Computed values

[r²SCAN+rVV10] Mg2Si (Fm-3m): ΔE_f = -0.20 eV atom⁻¹; vs expt.: formation enthalpy = -67 kJ/mol
[GGA-PBEsol] SrZnSi (P6₃/mmc): ΔE_f = -0.46 eV atom⁻¹
[r²SCAN] Pd₄ZnAl₃ (R-3m): ΔE_f = -0.82 eV atom⁻¹
[r²SCAN] LuIn₂Al (P4/mmm): ΔE_f = -0.37 eV atom⁻¹